Calculated properties

Calculations on Ir4NiPd3Ge3Si5 [#6] with PBE yield a density of states within about 0.4 eV of the Fermi energy of 0.291 states/eV per atom.
Calculations on PtNiSi2 [#26] with PET-MAD-S 1.6 (machine-learned potential) yield a volume of 13.4 Å³ per atom.
With PET-OMat-S (machine-learned potential), we obtain for the (11-20) surface of NiCoO2 [#166] (thickness t = 5.6 Å) a surface energy σ of 0.91 J/m^2.
Calculations on gamma-Ge3N4 [Fd-3m] with BLYP yield a m_e* of 0.33 mₑ.
With PBE, we obtain for a substitutional C impurity at the N site in RbWN2F [#123] (25% C doping) a density of states within about 0.4 eV of the Fermi energy of 0.321 states/eV per atom.
Calculations on a substitutional S impurity at the P site in Al3PAs2 [#156] (1 of 4 replaced) with r2SCAN+rVV10 (remark: doubtful) yield a net spin magnetization integrated over the cell of 0.105 μ_B and a largest atomic spin magnetic moment of 0.004 μ_B.
With PET-OMat-S (machine-learned potential), we obtain for the (11-20) surface of Ga2AlAsSb2 [P3m1] (6.5 Å film) a surface energy σ of 0.49 J/m^2.
Calculations on W3Zr2Si4 [C2/m] with MACE-MPA-0 (machine-learned potential) yield an enthalpy of formation of -0.02 eV/atom.
With PBEsol+D3(BJ), we obtain for Rb6PAs [P-6m2] a density of states within about 0.4 eV of the Fermi energy of 0.149 states/eV per atom.
With PBE+D3(BJ), we obtain for 3R-MoS2 a hole effective mass (harmonic mean over directions) of 0.682 mₑ. Experimentally, MoS2 (2H, P63/mmc) has a hole mass of 0.8 m_e (in the basal plane, 20 K, ARPES).
With PBE+D3(BJ), we obtain for ordered In0.5Al0.5S0.375Se0.625 [#6] (remark: doubtful) a m_e* of 0.20 mₑ.
With PBEsol, we obtain for a thin film exposing the (001) face of Fe (~13 Å thick) a density of states within about 0.2 eV of the Fermi energy of 1.174 states/eV per atom, a spin polarization P close to the Fermi level of -2.62 % and a largest atomic spin magnetic moment of 2.843 μ_B.
With PBE, we obtain for a substitutional Li impurity at the Ag site in AgCuAl2 [#99] (1 of 8 replaced) (remark: doubtful) a density of states within about 0.4 eV of the Fermi energy of 0.387 states/eV per atom.
Calculations on ordered Hf0.25Zr0.25Ti0.5O2 [#6] with WC yield a calculated largest spacing between adjacent energy levels near the Fermi level of 3.355 eV and a calculated HOMO-LUMO energy gap ΔE_HL of 3.355 eV.
Calculations on a thin film exposing the (110) face of PtAgCuZn (about 9 Å thick, orientation given in the ordered crystal's axes, with cadmium in place of the outermost silver) with PBEsol yield a calculated band gap E_g of 0.00 eV.
With PBE+D3(BJ), we obtain for a sheet of Pb3SnI8 [P2/m] (2 layers) an energy of cleavage of 0.20 J/m^2.
Calculations on the (11-20) surface of ordered Hf0.5Zr0.5N [#187] (thickness t = 7.9 Å) with PBEsol yield a surface energy σ of 2.84 J/m^2.
Calculations on the (001) surface of CuP2 [P21/c] (3.5 Å film) with PBE yield a ⟨d_NN⟩ of 2.201 angstrom, a separation of the film's two opposite outermost atomic planes of 1.723 angstrom and a minimum nearest-neighbour distance of 2.142 angstrom.
With PBEsol, we obtain for a neutral H interstitial in HfN [P63/mmc] (36-atom cell) (remark: doubtful: the average over energy may be far from the value at the Fermi level itself, and can even change the other way) a density of states within about 0.4 eV of the Fermi energy of 0.221 states/eV per atom.
With r2SCAN, we obtain for a substitutional P impurity at the As site in Ba-122 (BaFe2As2) (1 of 10 replaced) a density of states within about 0.4 eV of the Fermi energy of 0.641 states/eV per atom.
With r2SCAN, we obtain for BaFe2PAs [#107] a density of states within about 0.4 eV of the Fermi energy of 0.640 states/eV per atom.
With PET-MAD-S 1.6 (machine-learned potential), we obtain for Hf2Zr3TaN6 [#156] a Hill-averaged shear modulus G_H of 175.4 GPa, a Young's modulus (Voigt–Reuss–Hill average) of 417.6 GPa, an elastic stiffness constant C11 of 470.0 GPa, an elastic stiffness constant C12 of 101.7 GPa, an elastic stiffness constant C13 of 91.68 GPa and an elastic stiffness constant C33 of 515.9 GPa.
With HSE06, we obtain for a substitutional Bi impurity at the Se site in a sheet of WSSe (14.3% Bi doping) a calculated largest spacing between adjacent energy levels near the Fermi level of 1.544 eV, a calculated HOMO-LUMO energy gap ΔE_HL of 0.375 eV, a net spin magnetization integrated over the cell of 1 μ_B and a largest atomic spin magnetic moment of 0.205 μ_B.
Calculations on the (100) surface of YSc2InN4 [I-4m2] (6.9 Å film) with r2SCAN yield an ionization energy of 3.80 eV.
With HSE06, we obtain for the (11-20) surface of MgGeN2 [#156] (thickness t = 4.8 Å) a calculated minimum vertical band gap of 1.990 eV. Experiment gives MgGeN2 (Pna21) a band gap of 4.28 eV (film, optical transmittance).
With MACE-MPA-0 (machine-learned potential), we obtain for a neutral vacancy on the Sb sublattice in ordered AlSb0.5P0.5 [#115] (32-atom supercell, elemental reference states) a ΔE_f of 2.03 eV.
Calculations on a neutral Pb vacancy in H4Pb2CuO4Cl2 [P4mm] (26-atom cell) with PBEsol yield a net spin magnetization integrated over the cell of 0.000 μ_B and a largest atomic spin magnetic moment of 0.000 μ_B.
With r2SCAN, we obtain for the (010) surface of PdAuSn8 [#21] (thickness t = 17.3 Å) (remark: doubtful) a density of states within about 0.2 eV of the Fermi energy of 0.418 states/eV per atom.
With HSE06@PBE, we obtain for the (110) surface of zinc-blende GaAs (thickness t = 10.2 Å) a calculated minimum vertical band gap of 1.520 eV. Measurements on bulk GaAs (zincblende, F-43m) find a band gap of 1.42 eV (297 K, earlier measurement quoted from literature).
With PBE, we obtain for the (100) surface of YInN2 [#129] (thickness t = 3.4 Å) a surface energy σ of 1.29 J/m^2.
With PBEsol, we obtain for the (100) surface of PdNiInSb [Pmn21] (5.5 Å film) a density of states within about 0.2 eV of the Fermi energy of 0.553 states/eV per atom.
Calculations on the (100) surface of GeSiO4 [Pmn21] (8.4 Å film) with PBE yield a calculated band gap E_g of 0.94 eV.